formula & space group & case & theory & volume [Å³ per atom] & expt. \\
\hline
Sc$_{2}$O$_{2}$Se & P$\bar{3}$m1, No. 164 & - & GAM & 14.9 & - \\
CdSnPAs & Cc & - & r2SCAN meta-GGA & 26.9 & - \\
ZrTiGe2O8 & Immm & at 2.5 GPa & r2SCAN meta-GGA & 10.4 & - \\
HfMg$_{2}$O$_{4}$ & C2/m, No. 12 & (100) plane strained biaxially by -2.25% & DFT (PBEsol) & 12.5 & - \\
Ag$_{2}$SrTe$_{2}$ & I4/mmm, No. 139 & - & PET-OMAD-S+D3(BJ) (machine-learned potential) & 25.1 & - \\
Ag$_{3}$Pd$_{2}$La & P6/mmm, No. 191 & - & SevenNet-l3i5 (machine-learned potential) & 20.5 & - \\
SnSi2Ge2O9 & C2 & - & DFT (PBEsol) & 12.0 & - \\
SrBa$_{2}$B$_{2}$O$_{6}$ & R$\bar{3}$m, No. 166 & - & r2SCAN meta-GGA & 15.0 & - \\
Ti2InN & R3m & - & HSE06 hybrid DFT & 14.1 & - \\
L12 Co$_{3}$Ti & Pm$\bar{3}$m, No. 221 & (001) plane strained biaxially by +0.75% & MEAM (force field) & 11.8 & unstrained Co3Ti (Pm-3m): volume 11.80 Å³/atom (diffraction) \\
PdCa$_{2}$ & I4/mmm, No. 139 & - & DFT (PBEsol) & 27.3 & - \\
BeCdZn2Te4 & Cm & - & PET-OMat-S (machine-learned potential) & 29.3 & - \\
anatase-type ZrO$_{2}$ & - & (110) plane strained biaxially by +2.4% & MS-B86bl & 14.8 & unstrained ZrO2 (P21/c): volume 11.88 Å³/atom (diffraction) \\
CrWTiC$_{3}$ & P3m1, No. 156 & - & N12 & 9.3 & - \\
AuPt$_{2}$Hf & P4/mmm, No. 123 & - & HSE06 hybrid DFT & 16.8 & - \\
Rh$_{4}$TiAl$_{3}$ & P4/mmm, No. 123 & - & BEEF-vdW & 14.0 & - \\
La$_{6}$As$_{3}$P & Cm, No. 8 & under uniaxial strain of +1.5% in the [100] direction & HISS & 33.7 & - \\
CaHfSb & P4/nmm & - & HSE06 hybrid DFT & 26.2 & - \\
ZrVP & I4/mmm & - & SevenNet-l3i5 (machine-learned potential) & 15.5 & ZrVP (Pnma): volume 15.39 Å³/atom (diffraction) \\
WGeSi & Fdd2, No. 43 & - & PET-OMAD-S (machine-learned potential) & 14.1 & - \\
RuRh3 & Pmmm & - & TM & 13.7 & - \\
ThNF & R-3m & +0.75% biaxial strain in the (0001) plane & HSE06 hybrid DFT & 15.7 & - \\
NiPt$_{2}$Fe & P4/mmm, No. 123 & - & optPBE-vdW & 13.9 & - \\
BiLi$_{12}$Sb$_{3}$ & Pm$\bar{3}$m, No. 221 & - & MACE-MPA-0 (machine-learned potential) & 18.0 & - \\